Simulation summary

Task: estimate the r2SCAN result for Ru3RhCo2Al6 (space group Cmmm) ((001) biaxial strain, ε = +0.8%).
Answer: average volume per atom 12.8 Å³ per atom

Task: estimate the SevenNet-0 (machine-learned potential) result for ZrCo6Ge3Si3 (space group P-6m2).
Answer: bulk modulus 204 GPa

Task: estimate the PBE result for Pb2RuNbO6 (space group I4/m).
Answer: crystal density 8.967 g/cm^3, average nearest-neighbor distance ⟨dNN⟩ 2.146 angstrom, lattice parameter along the a axis 5.680 angstrom, cell length c 8.086 angstrom and Pb-site bond length averaged over the 12 nearest neighbours 2.850 angstrom

Task: estimate the PBEsol result for BaAl2Te4 (space group I422).
Answer: average volume per atom 34.0 Å³ per atom
Experiment gives BaAl2Te4 (P4/nbm) a volume of 34.77 Å³/atom (diffraction).

Q: What does GFN1-xTB (tight binding) give for WMoS4 (space group P-6m2) (remark: doubtful: it relaxed to a cell whose proportions differ from the given one's by over 8%)?
A: The second-order elastic constant C33 is 85.88 GPa and the second-order elastic constant C44 is 9.71 GPa.

Q: What does PET-OMAD-S (machine-learned potential) give for tetragonal BaTiO3 (space group P4mm) ((001) biaxial strain, ε = -1.5%) (remark: without LO-TO splitting)?
A: The highest Γ-point phonon frequency is 554 cm⁻¹.
In the lab, unstrained BaTiO3 (tetragonal perovskite, P4mm) shows a highest zone-centre phonon of 520 cm⁻¹ (powder, 300 K, Raman spectroscopy).

Task: estimate the PBEsol result for Ga4PAs3 (space group Amm2).
Answer: E_f -0.33 eV/atom

Task: estimate the revPBE result for Co2Ni2SiGe (space group Pm) (+1.5% uniaxial strain along [001], other dimensions held) (remark: doubtful).
Answer: density of states N(E) averaged over approximately EF ± 0.4 eV 0.761 states/eV per atom